DFT-PBEsol predicts that ordered Al0.25Ga0.75P (P-43m) (lattice parameters set to AlIn3P4 values) has a lowest optical phonon at the zone centre (negative if imaginary) of 103.9 cm⁻¹.
PET-OMAD-S (machine-learned potential) gives NiWMo2 (Cmm2) (+1.6% uniaxial strain along [100], other dimensions held) an energy relative to the unstrained cell of 4.300 meV/atom and a uniaxial stress, positive in tension of 5.997 GPa.
DFT-PBEsol predicts that NbGaSr3O7 (I4mm) has a volume of 13.4 Å³/atom.
DFT-PBEsol gives 2H-SiC (P63mc) (from an initial WZ structure) a volume of 10.4 Å³/atom. In the lab, it shows a volume of 10.34 Å³/atom (diffraction).
rigid-ion Morse (force field) gives Sc2Zn2O5 (P63/mmc) (-2.25% equibiaxial strain in (11-20)) an energy relative to the unstrained cell of 7.552 meV/atom and a mean in-plane stress, positive in tension of -4.311 GPa.
GFN1-xTB (tight binding) predicts that Mo3TiS8 (P-6m2) (-3% equibiaxial strain in (0001)) (remark: doubtful: it relaxed to a cell whose proportions differ from the given one's by over 8%) has a computed smallest direct gap of 0.658 eV.
DFT-PBEsol gives Ni4ZrSrP4 (C2/m) a computed band gap of 0.00 eV.
DFT-HSE06 predicts that WMoS4 (P-6m2) (+4.5% biaxial strain in the (0001) plane) has a computed band gap of 0.55 eV. As measured, unstrained WMoS4 (alloy, P63/mmc) has a band gap of 1.4 eV (photoluminescence at ambient conditions).
SevenNet-l3i5 (machine-learned potential) gives Cu3AuMg2 (R-3m) (-0.75% equibiaxial strain in (0001)) a volume of 15.5 Å³/atom.
EAM (force field) gives Ni2PtFe (F-43m) a bulk modulus of 201 GPa.
DFT-PBE predicts that MoHfO5 (Pm) (-3% equibiaxial strain in (001)) (remark: doubtful: the k-points may have missed a band edge, or a crossing of bands) has an electron effective mass of 0.68 m_e.
LAK gives rock-salt ZnO a Poisson's ratio (Hill average) of 0.325, a longitudinal speed of sound in a polycrystal of 6.591 km/s, a transverse speed of sound in a polycrystal of 3.358 km/s and an elastic Debye temperature of 518.0 K. When ZnO (P63mc) is measured, the transverse speed of sound is 2.945 km/s (300 K). When ZnO (hexagonal, P63mc) is measured, the Poisson's ratio is 0.358 (293 K, polycrystal average from single-crystal data). When ZnO (wurtzite, P63mc) is measured, the Debye temperature is 416 K (extrapolated to 0 K). When ZnO (zincite, P63mc) is measured, the longitudinal speed of sound is 6.4 km/s.
DFT-r2SCAN predicts that CoMnSi (Pnma) has a density of states within about 0.4 eV of the Fermi level of 0.279 states/eV per atom, a spin polarisation near the Fermi level of -3.75 % and a largest spin moment on one atom of 3.417 μB. Experimentally, it has an ordered moment of 2.6 μB (TiNiSi type, for Mn).
DFT (LDA) predicts that NbTeF2 (P4/mmm) (+2.4% equibiaxial strain in (001)) has a computed band gap of 0.00 eV.
PET-OMat-S (machine-learned potential) gives wurtzite InSb (P63mc) (+2% biaxial strain in the (11-20) plane) a volume of 37.5 Å³/atom. Experiment gives unstrained InSb (F-43m) a volume of 34.12 Å³/atom (diffraction).
PET-OMAD-S (machine-learned potential) gives AlInY6N8 (P-42m) a formation energy of -1.29 eV/atom.
MACE-MPA-0 (machine-learned potential) predicts that K2Cs (P63/mmc) has a volume of 86.8 Å³/atom. Experimentally, it has a volume of 87.50 Å³/atom (diffraction).
DFT-PBEsol gives a 2D sheet of CrOBr (in-plane strain: -1.5%, biaxial) an electron affinity of 4.61 eV.
DFT (LDA) predicts that cubic Heusler Mn3Ge (Fm-3m) (remark: doubtful) has a magnetic moment of 0.28 μB/atom. Measurements on Mn3Ge (D0_22, I4/mmm) find a saturation moment per atom of 0.23 μB (298 K, composition Mn3.4Ge).
r2SCAN+D3(BJ) gives MgSn5O6 (P4mm) (+2.25% equibiaxial strain in (001)) an electron effective mass of 0.37 m_e.
GFN1-xTB (tight binding) gives ordered Sn0.25Si0.75 (P-4m2) an elastic constant C44 of 38.14 GPa.
DFT (LDA) gives AlZn (Pm-3m) a volume of 15.0 Å³/atom.
DFT-PBEsol predicts that SrCaHf2O6 (P4/mmm) has a volume of 13.6 Å³/atom.
AM05 gives hcp Ni (P63/mmc) (at a pressure of 4.5 GPa) a magnetic moment of 0.59 μB/atom. Experimentally, Ni (fcc, Fm-3m) at ambient pressure has a saturation moment per atom of 0.604 μB.
DFT-PBE gives TaAlO4 (R-3m) a computed band gap of 1.78 eV.
DFT-PBEsol predicts that Li2VNbO6 (R3) has a hole mass (harmonic mean over directions) of 2.373 m_e.
DFT-PBEsol gives Sn4Ni3 (C2/m) (uniaxial ε_[001] = -1.5%, ε⊥ = 0) a mean distance to the nearest neighbour of 2.553 Å, a shortest distance from Ni to its first shell of neighbours of 2.503 Å and a longest distance from Ni to its first shell of neighbours of 2.724 Å.
DFT-PBE gives cubic perovskite RbPbCl3 (Pm-3m) (at 0.5 GPa) a volume of 36.3 Å³/atom.
DFT-PBEsol gives AlNaTe2 (I4/mcm) (-1% equibiaxial strain in (001)) a strain normal to the (001) plane of 0.292 %.
optB86b-vdW predicts that GeZnO2 (P3m1) (remark: doubtful: it includes the strain energy of another functional's geometry) has a formation energy of -1.20 eV/atom.
DFT-PBEsol gives ScNaCs2Cl6 (P4/mmm) (at a pressure of 8 GPa) (remark: doubtful) an electron effective mass of 1.36 m_e.
MACE-MPA-0 (machine-learned potential) predicts that AlGaIn2O6 (R3) has a lowest optical phonon at the zone centre (negative if imaginary) of 131.2 cm⁻¹.